DFT results

compound & symmetry & system & method & remark & result & experiment \\
\hline
AsMgNaO$_4$ & I-4, No. 82 & molybdenum on the arsenic site (MoAs), 1/5 substitution & r2SCAN meta-GGA & - & lattice constant a 5.230 Å; lattice constant c 7.892 Å; mean distance from the doped site to its 4 nearest neighbours 1.833 Å; change in volume per atom 1.996 % & - \\
Al$_2$Au$_7$Mg(110) surface & I4/mmm, No. 139 & thickness t = 6.4 Å & r2SCAN meta-GGA & - & surface energy 0.99 J/m2 & - \\
YSc5SiSe3S2 & Cm & - & DFT (PBEsol) & - & density of states within about 0.4 eV of the Fermi level 0.435 states/eV per atom & - \\
AgAu$_6$Ba$_2$Zn & C2/m, No. 12 & - & MACE-MPA-0 (machine-learned potential) & doubtful & elastic constant C44 5.48 GPa; Poisson's ratio (Hill average) 0.420; longitudinal speed of sound in a polycrystal 2.449 km/s; transverse speed of sound in a polycrystal 0.909 km/s; elastic Debye temperature 103.2 K & - \\
Li$_2$O$_6$TeTi & R3, No. 146 & manganese on the lithium site (MnLi) (3-fold site), 1/8 substitution & mBEEF & doubtful: it includes the strain energy of another functional's geometry & substitution energy 1.69 eV & - \\
AsCuMg(11-20) surface & P3m1, No. 156 & thickness t = 6.2 Å & AM05 & - & theoretical smallest direct gap 0.150 eV & - \\
α-N$_5$P$_3$ & C2/c, No. 15 & carbon on the nitrogen site (CN) (site 2 of 3), 1/20 substitution & HSE06 hybrid DFT & - & theoretical widest gap near the Fermi level 2.435 eV; theoretical gap between filled and empty levels 2.167 eV; net spin moment of the cell 1 μB; largest spin moment on one atom 0.409 μB & N5P3 (amorphous): optical gap = 5.1 eV (film, approximate value) \\
LaNa$_2$SbTe$_4$ & P2/m, No. 10 & - & r²SCAN+D3(BJ)-ATM & - & formation energy -1.09 eV/atom & - \\
GeO$_4$Sn(100) surface & Pmmm, No. 47 & thickness t = 7.6 Å & r2SCAN meta-GGA & - & surface energy 1.96 J/m2 & - \\
Ti2C & Fd-3m & - & HSE06 hybrid DFT & - & density of states within about 0.4 eV of the Fermi level 0.333 states/eV per atom & - \\
PbSnTe$_2$(11-20) surface & R-3m, No. 166 & thickness t = 6.7 Å & r2SCAN meta-GGA & - & mean distance to the nearest neighbour 3.036 Å; distance between the film's outermost nuclei 4.490 Å; shortest distance between two atoms 2.938 Å & - \\
alpha-cristobalite GeO2 & P41212 & - & DFT (PBEsol) & - & theoretical band gap 3.38 eV & GeO2 (rutile, P42/mnm): band gap = 4.6 eV (single crystal, spectroscopic ellipsometry) \\
Al$_2$O$_5$Si & Pnnm, No. 58 & tellurium on the silicon site (TeSi), 1/4 substitution & v2-sregTM & - & theoretical widest gap near the Fermi level 3.803 eV; theoretical gap between filled and empty levels 3.803 eV & undoped Al2O5Si (andalusite, Pnnm): band gap = 9.2 eV (300 K, normal-incidence specular reflectance) \\
Hf3PtS8 & - & neutral S vacancy (site 4 of 4) in a sheet, 36-atom cell & HLE16 & doubtful & ionization potential 7.67 eV & - \\
AuSn$_2$Zr$_6$ & P31m, No. 157 & - & DFT (PBEsol) & - & density of states within about 0.4 eV of the Fermi level 0.974 states/eV per atom & - \\
Ga$_5$NSr$_6$ & R-3c, No. 167 & - & PET-OMat-S (machine-learned potential) & - & formation energy -0.51 eV/atom & - \\